PET-OMAD-S+D3(BJ) (machine-learned potential) predicts that BaCaSeTe in P2/m (Pm order with 67% unlike pairs) has an average volume per atom of 31.8 Å^3/atom.

As measured, CdSe (P63mc) has a volume of 28.05 Å³/atom (diffraction). PET-MAD-S 1.6 (machine-learned potential) predicts that rhombohedral cadmium selenide in R3m has an average volume per atom of 28.9 Å^3/atom.

DFT-HSE06 predicts that tetragonal Pd$_6$CoSi$_7$ (palladium cobalt silicide) in P4/mmm has an average volume per atom of 13.4 Å^3/atom.

In experiments on C2H8N6NiS2 (P21/c) at ambient pressure, the volume is 10.35 Å³/atom (293 K, diffraction). r2SCAN+rVV10 gives monoclinic C$_2$H$_8$N$_6$NiS$_2$ in P2$_1$/c (at 2 GPa) an average volume per atom of 9.0 Å^3/atom.

DFT-r2SCAN predicts that hexagonal U-V compound UV$_2$ in P6/mmm has an average volume per atom of 16.4 Å^3/atom.

Experimentally, unstrained AgAlSe2 (I-42d) has a volume of 23.83 Å³/atom (diffraction). AM05 predicts that chalcopyrite silver aluminum selenide (-0.5% biaxial strain in the (001) plane) has an average volume per atom of 24.2 Å^3/atom.

SevenNet-0+D3(BJ) (machine-learned potential) gives monoclinic Cs$_2$K$_2$PSb$_3$Zn$_4$ in Cm an average volume per atom of 30.7 Å^3/atom.

PET-MAD-S 1.6 (machine-learned potential) gives cubic AsBa$_4$S$_3$ in Pm$\bar{3}$m (+3.6% biaxial strain in the (111) plane) an average volume per atom of 35.5 Å^3/atom.

PET-OMAD-S (machine-learned potential) gives Pd4AuIn in C2/m (+0.8% biaxial strain in the (001) plane) an average volume per atom of 15.7 Å^3/atom.

DFT (LDA) gives tetragonal Rb$_2$MnBr$_4$ (rubidium manganese bromide) in I4/mmm (remark: not the ground state) an average volume per atom of 31.2 Å^3/atom.

MACE-MPA-0 (machine-learned potential) gives VNbGe2 in P-6m2 (at 5 GPa) an average volume per atom of 16.2 Å^3/atom.

MACE-MPA-0 (machine-learned potential) predicts that orthorhombic Ta-Nb-Mo compound Ta$_5$NbMo$_6$ in Immm (-1.5% biaxial strain in the (100) plane) has an average volume per atom of 16.7 Å^3/atom.